Simulation summary

crystal; symmetry; case; method; remark; result; measured
Zr2TiVS8; P-3m1; -; DFT (LDA); -; largest local magnetic moment (spin contribution) 0.991 μB; -
CoCuLuP₂; I-4m2; keeping the LaCuCoP₂ lattice; DFT-PBEsol; -; "mean nearest-neighbour distance 2.471 Å; mean distance d_avg of the 16 nearest atoms from the Lu site 3.095 Å"; -
Cu₅Ir; R32; -; OFR2; -; density of states within about 0.2 eV of the Fermi energy 0.470 states/eV per atom; -
GeS₄Sc₂; Fd-3m; -; PBE0; -; theoretical lowest direct band-gap energy E_dir 2.099 eV; -
Cs₂S₄SrZn₂; C2/m; -; DFT (r2SCAN); -; K0 29 GPa; -
CoF₃Tl; P4/mmm; -; SCAN; -; largest local magnetic moment (spin contribution) 2.762 μB; -
Li₂N₂Th; P-3m1; -; PET-OMat-S (machine-learned potential); -; "elastic stiffness c44 57.45 GPa; VRH Poisson's ratio 0.260; longitudinal sound velocity vl (polycrystalline) 5.304 km/s; shear sound speed (polycrystalline) 3.020 km/s; Debye temperature from elastic constants 424.1 K"; -
ordered Ga₀.₆₂₅Al₀.₃₇₅Se₀.₈₇₅S₀.₁₂₅; P3m1; pressure: 2 GPa; DSH; -; theoretical energy band gap 1.81 eV; -
BaNa2GeSSe3; P1; -; r2SCANh; -; theoretical lowest direct band-gap energy E_dir 2.824 eV; -
CoGaRuZr; F-43m; -; hybrid DFT (HSE06); doubtful; theoretical lowest direct band-gap energy E_dir 0.426 eV; -
Ag₃Co₃PtRh; P-4m2; -; PBEsol+DMFT; -; theoretical energy band gap 0.00 eV; -
HfSi; P6₃/mmc; -; hybrid DFT (HSE06); doubtful: it includes the strain energy of another functional's geometry; energy per atom referenced to the Pnma structure 705.6 meV atom⁻¹; -
Au₇Ga₂In₂; C2/m; -; PET-OMAD-S (machine-learned potential); -; K0 95 GPa; -
MgTe₂Zr; P6₃/mmc; pressure: 2 GPa; hybrid DFT (HSE06); -; cell volume per atom 24.2 A^3/atom; -
Ag2IrCl6; R-3; -; rVV10; without LO-TO splitting; ω_max(Γ) 309 cm⁻¹; -
InAl3P3As; Pmm2; -; PBEsol0; -; theoretical energy band gap 2.70 eV; -
Cd3HgS4; Amm2; +1.5% biaxial strain in the (010) plane, other dimensions held; DFT (LDA); -; "directionally averaged hole effective mass (harmonic mean) 0.324 m₀; elastic strain energy 5.782 meV atom⁻¹; ⟨σ∥⟩ (tension positive) 2.404 GPa"; -
AgCuNi₁₂Zn₂; Cmmm; under biaxial strain of -2.25% in the (001) plane; PET-OMat-S (machine-learned potential); -; "elastic strain energy 10.66 meV atom⁻¹; ⟨σ∥⟩ (tension positive) -6.571 GPa"; -
Al₄As₅In₂P; P3m1; -; SevenNet-l3i5 (machine-learned potential); -; ΔEf -0.39 eV atom⁻¹; -
MnNi₅Zn₆; Immm; -; PBEsol+DMFT; -; theoretical energy band gap 0.00 eV; -
Ag2GeS2Te; Cmc21; -; MACE-MPA-0 (machine-learned potential); -; ΔEf -0.19 eV atom⁻¹; -
MnGe4Se5; Immm; -; DFT-PBEsol; -; magnetization M 0.50 Bohr magnetons per atom; -
CsPdRbSe₂; C2/m; 36% unlike-species pairs, C2/m ordering; DFT-PBEsol; -; ΔEf -0.90 eV atom⁻¹; -
NaP3O8; C2/m; -2% uniaxial strain along [001]; DFT-PBEsol; -; cell volume per atom 11.1 A^3/atom; -
IrMo₃PtRu; Amm2; -2.4% [001] uniaxial strain; DFT-PBEsol; -; cell volume per atom 14.5 A^3/atom; -
Au₆GdSi₂; P4/mmm; -; SCAN+rVV10; doubtful: it relaxed to a cell whose proportions differ from the given one's by over 8%; ΔEf -0.44 eV atom⁻¹; -
Cr₄Nb₅W; P4/mmm; -; PET-OMat-S (machine-learned potential); -; lowest optical phonon frequency at Γ (imaginary shown as negative) 34.61 cm⁻¹; -
Au₂BaSe₄V; I222; collinear AFM, moments changing sign from one (001) plane to the next; hybrid DFT (HSE06); -; largest local magnetic moment (spin contribution) 1.149 μB; -
MoO₆Pb₃; C2/m; -; hybrid DFT (HSE06); -; "unit cell dimension a 9.929 Å; b 5.775 Å; unit cell dimension c 6.369 Å; theoretical density 8.710 g cm⁻³; mean nearest-neighbour distance 2.067 Å; interaxial angle β in the conventional cell 121.9 deg"; -
P₂Pt₂Sr; I4/mmm; -; DFT (r2SCAN); -; "theoretical density 10.03 g cm⁻³; mean nearest-neighbour distance 2.572 Å; unit cell dimension a 4.305 Å; unit cell dimension c 9.648 Å; mean distance d_avg of the 4 nearest atoms from the Pt site 2.489 Å"; -
F₃Fe; Pm-3m; spin spiral with a rotation angle of 90°; hybrid DFT (HSE06); -; "largest local magnetic moment (spin contribution) 4.157 μB; total energy with respect to the ferromagnetically initialised state -27.04 meV per Fe atom"; F3Fe (Fd-3m): ordered moment = 3.32 μB (for Fe, by neutron scattering)
AgAlGeSe₄; I-4; -; PET-OMAD-S (machine-learned potential); without LO-TO splitting; ω_max(Γ) 355 cm⁻¹; -